Compound; Symmetry; observed; Functional; Remark; Result
SrCa2SnSe4; #10; -; r2SCAN and r2SCAN+rVV10; -; "optical dielectric constant 6.64; lattice contribution to the static dielectric constant 20.6; refractive index (RI) 2.58; birefringence δ 0.085; below-bandgap Fresnel reflectance 0.194; α_el 34.2 Å³ per formula unit"
ZnAl2Te3Se; #1; -; r2SCAN and r2SCAN+rVV10; -; "optical dielectric constant 7.00; lattice contribution to the static dielectric constant 2.43; refractive index (RI) 2.65; birefringence δ 0.047; below-bandgap Fresnel reflectance 0.204; α_el 32.0 Å³ per formula unit"
K4SrSi3O9; Ama2; -; HSE06; -; "optical dielectric constant 2.47; refractive index (RI) 1.57; birefringence δ 0.003; below-bandgap Fresnel reflectance 0.049; α_el 20.4 Å³ per formula unit"
ZnAl4O7; C2/c; -; HSE06; -; "optical dielectric constant 2.73; refractive index (RI) 1.65; birefringence δ 0.038; below-bandgap Fresnel reflectance 0.061; α_el 11.9 Å³ per formula unit"
NaGd(SO4)2·H2O; #154; -; HSE06; -; "optical dielectric constant 2.50; refractive index (RI) 1.58; birefringence δ 0.050; below-bandgap Fresnel reflectance 0.051; α_el 13.9 Å³ per formula unit"
BaMoN3; C2/m; -; HSE06; -; "optical dielectric constant 8.94; refractive index (RI) 2.99; birefringence δ 1.247; below-bandgap Fresnel reflectance 0.249; α_el 14.5 Å³ per formula unit"
CuGaSiSe4; #82; -; HSE06; -; "optical dielectric constant 6.75; refractive index (RI) 2.60; birefringence δ 0.032; below-bandgap Fresnel reflectance 0.197; α_el 25.6 Å³ per formula unit"
MgHgS2; P3m1; -; r²SCAN; -; "optical dielectric constant 5.72; lattice contribution to the static dielectric constant 5.68; refractive index (RI) 2.39; birefringence δ 0.087; below-bandgap Fresnel reflectance 0.168; α_el 14.2 Å³ per formula unit"
Ca3Al3NbSi2O14; #150; -; r²SCAN; -; "optical dielectric constant 3.16; lattice contribution to the static dielectric constant 11.9; refractive index (RI) 1.78; birefringence δ 0.052; below-bandgap Fresnel reflectance 0.078; α_el 27.3 Å³ per formula unit"
KIrF6; #148; -; r2SCAN and HSE06; -; "optical dielectric constant 2.37; lattice contribution to the static dielectric constant 3.09; refractive index (RI) 1.54; birefringence δ 0.022; below-bandgap Fresnel reflectance 0.045; α_el 8.71 Å³ per formula unit"
La2TiO5; #62; -; r²SCAN; -; "optical dielectric constant 4.24; lattice contribution to the static dielectric constant 30.1; refractive index (RI) 2.06; birefringence δ 0.058; below-bandgap Fresnel reflectance 0.120; α_el 15.4 Å³ per formula unit"
Bi4MnS7; #12; -; r2SCAN+rVV10 and PBEsol+U; -; "optical dielectric constant 13.8; lattice contribution to the static dielectric constant 72.3; refractive index (RI) 3.71; birefringence δ 0.563; below-bandgap Fresnel reflectance 0.331; α_el 56.1 Å³ per formula unit"
YInTeS; #160; -; HSE06; -; "optical dielectric constant 8.85; refractive index (RI) 2.97; birefringence δ 0.205; below-bandgap Fresnel reflectance 0.247; α_el 20.5 Å³ per formula unit"
Gd2OSe2; #62; -; r2SCAN and PBEsol; -; "optical dielectric constant 7.75; lattice contribution to the static dielectric constant 11.4; refractive index (RI) 2.78; birefringence δ 0.223; below-bandgap Fresnel reflectance 0.222; α_el 18.8 Å³ per formula unit"
CoFeO(BO3) warwickite; -; -; r2SCAN+U and HSE06; -; "optical dielectric constant 4.20; lattice contribution to the static dielectric constant 8.28; refractive index (RI) 2.05; birefringence δ 0.041; below-bandgap Fresnel reflectance 0.118; α_el 8.41 Å³ per formula unit"
KNbS2; #194; -; HSE06; -; "optical dielectric constant 10.0; refractive index (RI) 3.17; birefringence δ 1.297; below-bandgap Fresnel reflectance 0.271; α_el 14.5 Å³ per formula unit"
wurtzite CoO; P63mc; CoO (Fm-3m): electronic permittivity 5.3 (experimental column of Table I), refractive index 2.3 (at 589 nm); r2SCAN+U and HSE06; -; "optical dielectric constant 4.28; lattice contribution to the static dielectric constant 3.83; refractive index (RI) 2.07; birefringence δ 0.018; below-bandgap Fresnel reflectance 0.121; α_el 2.98 Å³ per formula unit"
MgCdSeS; P3m1; -; HSE06; -; "optical dielectric constant 4.66; refractive index (RI) 2.16; birefringence δ 0.025; below-bandgap Fresnel reflectance 0.135; α_el 13.4 Å³ per formula unit"
LiMnFeF6; #150; -; r2SCAN+U and HSE06; -; "optical dielectric constant 2.45; lattice contribution to the static dielectric constant 5.58; refractive index (RI) 1.57; birefringence δ 0.011; below-bandgap Fresnel reflectance 0.049; α_el 8.05 Å³ per formula unit"
CuC2N3; #63; -; HSE06; -; "optical dielectric constant 3.85; refractive index (RI) 1.96; birefringence δ 0.787; below-bandgap Fresnel reflectance 0.105; α_el 8.86 Å³ per formula unit"
ZnGa2GeN4; I-42m; -; HSE06; -; "optical dielectric constant 5.20; refractive index (RI) 2.28; birefringence δ 0.005; below-bandgap Fresnel reflectance 0.152; α_el 12.6 Å³ per formula unit"
Cs2KTiF6; #71; -; r2SCAN+U and HSE06; -; "optical dielectric constant 2.20; lattice contribution to the static dielectric constant 5.26; refractive index (RI) 1.48; birefringence δ 0.003; below-bandgap Fresnel reflectance 0.038; α_el 12.9 Å³ per formula unit"
MnAs4S7; #12; -; r2SCAN+rVV10 and PBEsol+U; has imaginary modes; "optical dielectric constant 18.1; refractive index (RI) 4.26; birefringence δ 2.108; below-bandgap Fresnel reflectance 0.384; α_el 50.8 Å³ per formula unit; maximum polar LO phonon wavenumber 368 cm^-1"
Ba2MgUO6; #225; -; HSE06; -; "optical dielectric constant 3.86; refractive index (RI) 1.96; birefringence δ 0.000; below-bandgap Fresnel reflectance 0.106; α_el 17.2 Å³ per formula unit"
Cs3ZnBr5; #140; refractive index 1.686 (at 589 nm, greatest principal value); r2SCAN and r2SCAN+rVV10; -; "optical dielectric constant 2.87; lattice contribution to the static dielectric constant 2.87; refractive index (RI) 1.69; birefringence δ 0.006; below-bandgap Fresnel reflectance 0.067; α_el 31.1 Å³ per formula unit"
orthorhombic LaInO3; #62; -; r²SCAN; -; "optical dielectric constant 4.48; lattice contribution to the static dielectric constant 20.1; refractive index (RI) 2.12; birefringence δ 0.034; below-bandgap Fresnel reflectance 0.128; α_el 9.03 Å³ per formula unit"
Sr2YFe3O8; #123; -; HSE06; -; "optical dielectric constant 4.66; refractive index (RI) 2.16; birefringence δ 0.041; below-bandgap Fresnel reflectance 0.135; α_el 22.9 Å³ per formula unit"
KPrO2; R-3m; -; HSE06; -; "optical dielectric constant 3.34; refractive index (RI) 1.83; birefringence δ 0.173; below-bandgap Fresnel reflectance 0.086; α_el 7.61 Å³ per formula unit"
GdO2; #12; -; HSE06; -; "optical dielectric constant 3.83; refractive index (RI) 1.96; birefringence δ 0.099; below-bandgap Fresnel reflectance 0.105; α_el 4.68 Å³ per formula unit"
K2ReF8; #62; -; HSE06; -; "optical dielectric constant 2.21; refractive index (RI) 1.49; birefringence δ 0.020; below-bandgap Fresnel reflectance 0.038; α_el 10.8 Å³ per formula unit"
MgTe; #166; -; r2SCAN and r2SCAN+rVV10; -; "optical dielectric constant 4.96; lattice contribution to the static dielectric constant 1.87; refractive index (RI) 2.23; birefringence δ 0.100; below-bandgap Fresnel reflectance 0.145; α_el 8.99 Å³ per formula unit"
Mg2ZnMoN4; #121; -; r²SCAN; -; "optical dielectric constant 5.65; lattice contribution to the static dielectric constant 5.95; refractive index (RI) 2.38; birefringence δ 0.233; below-bandgap Fresnel reflectance 0.166; α_el 14.6 Å³ per formula unit"